δ-TiH2 (space group Fm-3m) | r²SCAN+rVV10 | lattice parameter a 4.396 angstrom; vs measured: a = 4.465 Å (diffraction)
LiN₃ (lithium azide) (space group C2/m) | rev-vdW-DF2 | lattice parameter a 5.538 angstrom | unit cell dimension b 3.290 angstrom | lattice parameter c 4.868 angstrom | angle between the a and c axes 104.87 degrees; vs measured: a = 5.627, b = 3.319, c = 4.979 Å (on the paper's own axes)